* Ga$_{3}$P$_{2}$As [Imm2]: PBEsol cell volume per atom 20.9 A^3/atom
* Pd$_{2}$GeIn [C222], at 10 GPa: r2SCAN cell volume per atom 16.1 A^3/atom
* Li$_{4}$GeCS$_{6}$ [Cm]: PET-MAD-S 1.6 (machine-learned potential) cell volume per atom 20.0 A^3/atom
* ordered Ni$_{3}$Ge$_{0.5}$Si$_{0.5}$ [P4/mmm]: PET-OMat-S (machine-learned potential) cell volume per atom 11.0 A^3/atom
* TaHfWC3 [I4mm]: PET-OMat-S (machine-learned potential) cell volume per atom 11.3 A^3/atom
* TiPt3S6Se2 [P3m1], +1.2% biaxial strain in the (0001) plane: PBE+D3(BJ) cell volume per atom 18.6 A^3/atom
* ordered AlAs$_{0.5}$Sb$_{0.5}$ [P3m1]: LDA cell volume per atom 25.5 A^3/atom
* wurtzite InP: MACE-MPA-0 (machine-learned potential) cell volume per atom 26.7 A^3/atom; vs experiment: InP (F-43m): volume 25.41 Å³/atom (diffraction)